Simulation summary

Calculations on yttrium aluminum garnet (Y3Al5O12) (space group Ia-3d, #230) (lattice parameters set to Y3Fe5O12 values) with SevenNet-0 (machine-learned potential) (remark: without LO-TO splitting) yield a highest phonon wavenumber at q = 0 (without LO–TO splitting) of 739 cm-1. Experiment gives unstrained Y3Al5O12 (garnet, Ia-3d) a highest zone-centre phonon of 857 cm⁻¹ (powder, 300 K, Raman spectroscopy).
Calculations on C4HClN2S2 (space group P2_1/c, #14) (under 0.5 GPa pressure) with rVV10 yield a lowest zone-center optical phonon frequency (negative if imaginary) of 32.54 cm-1.
Calculations on Ti2MnIr2PdIn2 (space group P-4m2) with PBEsol yield an electronic DOS in a window of about ±0.2 eV centered on the Fermi energy of 0.354 states/eV per atom.
Calculations on MgPt6Ga (space group P4/mmm) with PBEsol yield a cell parameter a of 3.901 Å, a c of 7.796 Å, a calculated density of 17.70 g/cc and a mean nearest-neighbor separation of 2.746 Å.